First-principles data

With DFT (PBEsol), we obtain for Ca4GaSn3 [Pmm2] a magnetic moment per atom of 0.00 Bohr magnetons per atom.
Calculations on Heusler Ir₂MnGa with the RPA on formation and cohesion (on r²SCAN's orbitals) yield a RPA cohesive energy of 5.38 eV/atom.
With the study of a defect (r²SCAN, against HSE06's band edges), we obtain for Rh_Ge in tetragonal Be1 Ge2 N4 Zn1 [I-4, tetragonal] a defect formation energy at mid-gap under the most favorable growth conditions of 5.94 eV and an E_form (lowest-energy defect site, midgap EF, growth conditions favouring the defect) of 5.94 eV.
With HSE06 hybrid DFT, we obtain for monoclinic P1 Ru1 S1 [P2₁/c, monoclinic] a computed min. direct gap of 2.33 eV.
With r²SCAN+rVV10, we obtain for trigonal Ge1 Sb4 Se4 [P-3m1, trigonal] a heat of formation of -0.18 eV/atom.
Calculations on monoclinic U₂O₅ (uranium pentoxide) [C2/c, monoclinic] with r2SCAN meta-GGA yield an average volume per atom of 16.0 Å³/atom. In experiments on U2O5 (Pnma), the volume is 16.04 Å³/atom (diffraction).
Calculations on Ca2ZnAsN [P21/m] with HSE06 hybrid DFT yield a computed min. direct gap of 1.72 eV.
Calculations on cubic Al1 Pt2 Sc1 [Fm-3m, cubic] with r2SCAN meta-GGA yield an average volume per atom of 16.0 Å³/atom.
With r2SCAN meta-GGA, we obtain for trigonal Mg1 Se5 Zn4 [P3m1, trigonal] (remark: no self-trapped carrier was found) a self-trapped hole (STH) binding energy of 0.00 eV.
With r²SCAN+rVV10, we obtain for Pd4AuIn [P4/mmm] an average volume per atom of 15.8 Å³/atom.
With r2SCAN meta-GGA, we obtain for the (010) surface of Zr3AlC [Cmcm] an E_surf of 1.84 J/m2.
Calculations on quadruple perovskite SrCu₃Fe₄O₁₂ [Im-3, cubic] with r2SCAN meta-GGA yield a magnetic moment per atom of 0.65 Bohr magnetons per atom.